Q: What does GGA-PBEsol give for Ba2La4S7O (space group R3m)?
A: The relative permittivity εr (electronic contribution, averaged over directions) is 5.114, the static refractive index n(0) averaged over directions is 2.261 and the double refraction (ne − no) is 0.028.

Q: What does PBEsol0 give for Ca3Sn2PbSe6 (space group #12) (remark: doubtful: it includes the strain energy of another functional's geometry)?
A: The enthalpy of mixing ΔH_mix from the P4/mmm end members CaPbSe2 and CaSnSe2 is 0.664 meV/atom.

Task: estimate the DD-r2SCANH result for A-type Y2O3 (+2.4% biaxial strain in the (0001) plane, other dimensions held).
Answer: calculated bandgap energy 6.59 eV
When unstrained Y2O3 (Ia-3) is measured, the optical gap is 5.61 eV (polycrystal, Tauc analysis of the UV absorption edge).

Q: What does r²SCAN give for CsNiH (space group #63)?
A: The calculated density is 4.589 g/cm3, the mean distance to the closest neighbouring atom is 2.099 Å, the unit-cell parameter a is 6.105 Å, the unit cell dimension c is 4.713 Å and the mean Cs-site bond distance (CN = 6) is 3.212 Å.